[GW (G0W0 from PBEsol)] ordered In0.5Ga0.5S (R3m): theoretical lowest direct band-gap energy E_dir = 1.828 eV
[LDA] Li2N2S3O3 (C2) (remark: doubtful): maximum first-shell bond length around lithium = 2.237 Å
[PBEsol] rock-salt ZnO (Fm-3m), +0.5% biaxial strain in the (001) plane (remark: without LO-TO splitting): maximum zone-center phonon frequency (no LO-TO splitting) = 258 cm^-1; vs lab value: ZnO (P63mc): highest zone-centre phonon = 552 cm⁻¹ (the silent B1 mode, at 10 K, by inelastic neutron scattering, on a single crystal)
[PBEsol+D3(BJ)] MgCdZn2Se4 (Cm): theoretical E_gap = 1.2 eV
[PBEsol] antiperovskite Sc3InC (Pm-3m): VRH shear modulus G = 87.78 GPa, Young's modulus E in the Hill approximation = 206.2 GPa, stiffness matrix element C11 = 230.8 GPa, stiffness matrix element C12 = 42.95 GPa, stiffness matrix element C44 = 83.92 GPa, Voigt-Reuss-Hill Poisson ratio ν_VRH = 0.174
[r²SCAN+rVV10] Cd3MnTe4 (Pmm2) (remark: doubtful: it includes the strain energy of another functional's geometry): formation energy per atom = -0.5 eV atom⁻¹
[PBEsol+U] ScNbO4 (P21), on the lattice of AlNbO4: electron effective mass m* = 1.68 m₀
[SevenNet-0 (machine-learned potential)] In2GaAlO6 (Cm): formation energy per atom = -1.9 eV atom⁻¹
[PET-OMat-S (machine-learned potential)] LaRh2InBi (I4mm) (remark: without LO-TO splitting): maximum zone-center phonon frequency (no LO-TO splitting) = 210 cm^-1
[PBEsol] Cr2FeRuN (P4/mmm): average volume per atom = 10 Å3/atom
[PBEsol] ordered Ge1.5Si1.5N4 (P-6), (0001)-plane biaxial strain: -0.75% (remark: doubtful): E_strain = 2.232 meV per atom, directionally averaged hole effective mass (harmonic mean) = 7.672 m₀
[PBE+D3(BJ)] AuAlCl4 (C2/m): average volume per atom = 23 Å3/atom
[r2SCAN] ordered Mg0.5Zn0.5O (Cm): average volume per atom = 12 Å3/atom
[PBE] SnGeSi (Cm), under biaxial strain of +2.4% in the (100) plane, other dimensions fixed: density of states N(E) averaged over approximately EF ± 0.4 eV = 0.140 states/eV per atom, E_strain = 11.17 meV per atom, mean biaxial stress (tension positive) = 2.805 GPa
[PBEsol] InAg3O2 (R-3m) (remark: doubtful: it relaxed to a cell whose proportions differ from the given one's by over 8%): average volume per atom = 18 Å3/atom
[PBEsol] Ga2Al4As3Sb3 (Cm), (100)-plane biaxial strain: -0.75% (remark: doubtful): directionally averaged hole effective mass (harmonic mean) = 0.135 m₀